First-principles data

[HSE06@PBE] tin lead zirconium oxide SnPbZr₂O₆ (Pmm2, orthorhombic): theoretical smallest direct gap = 2.725 eV
[MACE-MPA-0 (machine-learned potential)] strontium lead zirconium oxide SrPbZr₂O₆ (I-42m, tetragonal): formation energy from the elements = -2.99 eV per atom
[DFT-r2SCAN] ScNbO4 (P-4m2): theoretical smallest direct gap = 2.456 eV [experiment: ScNbO4 (monoclinic wolframite-type, P2/c): band gap = 4.8 eV (powder, UV-vis diffuse reflectance)]
[EAM (force field)] intermetallic PtPdNi₂ (I4/mmm, tetragonal): polycrystalline shear modulus in the Voigt-Reuss-Hill approximation = 55.71 GPa, E_Hill = 152.9 GPa, elastic stiffness constant C11 = 250.1 GPa, elastic stiffness constant C12 = 166.5 GPa, elastic stiffness constant C13 = 183.7 GPa, elastic stiffness constant C33 = 229.8 GPa
[DFT (LDA)] gold (Fm-3m, cubic): bulk modulus B_0 = 195 GPa [experiment: bulk modulus = 173.2 GPa (300 K)]
[GLLB-SC] calcite-type gallium orthoborate, +2.4% biaxial strain in the (0001) plane: theoretical energy gap = 6.17 eV
[PET-OMAD-S+D3(BJ) (machine-learned potential)] tetragonal perovskite barium titanium oxide, at 8 GPa (remark: doubtful; without LO-TO splitting): highest phonon wavenumber at q = 0 (without LO–TO splitting) = 500 cm⁻¹ [experiment: BaTiO3 (P4mm) at ambient pressure: highest zone-centre phonon = 515 cm⁻¹ (single crystal, Raman)]
[DFT-PBE] Ti3W3Al2C4 (P-3m1): volume = 12.4 A^3/atom
[DFT-PBEsol] Ni3O4 (Fd-3m): electronic density of states near the Fermi level (within about 0.4 eV) = 0.631 states/eV per atom
[DFT-PBE] CsPbClI₂ (Pmmm, orthorhombic) (remark: without LO-TO splitting): highest phonon wavenumber at q = 0 (without LO–TO splitting) = 91 cm⁻¹
[DFT-PBE] SiGeO₄ (P2₁, monoclinic) (remark: doubtful): direction-averaged hole mass m_h (harmonic mean) = 3.586 m0
[DFT-PBEsol] strontium calcium ruthenium oxide SrCaRu₂O₆ (Imm2, orthorhombic), -1% uniaxial strain along [100]: first-shell O bond distance (max.) = 2.000 Å, ⟨ε_⊥⟩ = 0.305 %
[DFT-PBE] intermetallic PdCd₃ (Pm-3m, cubic): Poisson's ratio (Hill) = 0.369, longitudinal wave speed c_L in a polycrystal = 3.433 km/s, polycrystalline shear wave velocity = 1.564 km/s, θ_D from elastic constants = 195.5 K
[DFT-PBE] TaNbNi6 (P4/mmm): magnetic moment = 0.16 μB/atom
[DFT (LDA)] In₅P₂As₂Sb (Imm2, orthorhombic), +3% biaxial strain in the (001) plane: theoretical energy gap = 0.00 eV
[DFT (LDA)] GeSc₄Te₇ (P-3m1, trigonal): direction-averaged hole mass m_h (harmonic mean) = 0.392 m0